1. Ga3P2N in Cmc21, orthorhombic: DFT-PBEsol theoretical Eg^dir 1.650 eV
2. GeSiO4 in Cmmm, orthorhombic, +2.4% biaxial strain parallel to (001), zero out-of-plane strain: HSE06@PBE theoretical Eg^dir 4.487 eV
3. B4 MgS, -0.8% biaxial strain parallel to (0001): PBE0@PBE theoretical Eg^dir 5.295 eV
4. alpha-Li3N, -1% biaxial strain parallel to (0001): GW (G0W0 from PBE) theoretical Eg^dir 1.972 eV
5. inverse spinel MgGa2O4 in Imma, orthorhombic: DFT-r2SCAN theoretical Eg^dir 3.399 eV
6. SnSi2C3 in P3m1, -3% biaxial strain in the (0001) plane, other dimensions held: PBEsol0 theoretical Eg^dir 3.217 eV
7. AgGaSSe in Cc, monoclinic: DFT-PBE theoretical Eg^dir 0.688 eV [measured: AgGaSSe (alloy, I-42d): band gap = 2.33 eV (nanostructure, UV-vis absorption edge extrapolation)]
8. SiO2 in Cc, monoclinic, uniaxial [100] strain of -1.5%: PBE+D3 theoretical Eg^dir 5.803 eV [measured: unstrained SiO2 (P42/mnm): optical gap = 8.75 eV (single crystal, 290 K, optical absorption threshold)]